First-principles data

Experimentally, unstrained Pd3V (I4/mmm) has a volume of 14.34 Å³/atom (diffraction). PET-OMat-S (machine-learned potential) predicts that L12 Pd3V (ε_[001] = +4.5%, uniaxial) has a mean atomic volume of 15 Å^3/atom.

Measurements on BaMoO4 (I41/a) find a volume of 16.67 Å³/atom (298 K, diffraction). r²SCAN-L predicts that barium molybdate (BaMoO4) (I41/amd) has a mean atomic volume of 19 Å^3/atom.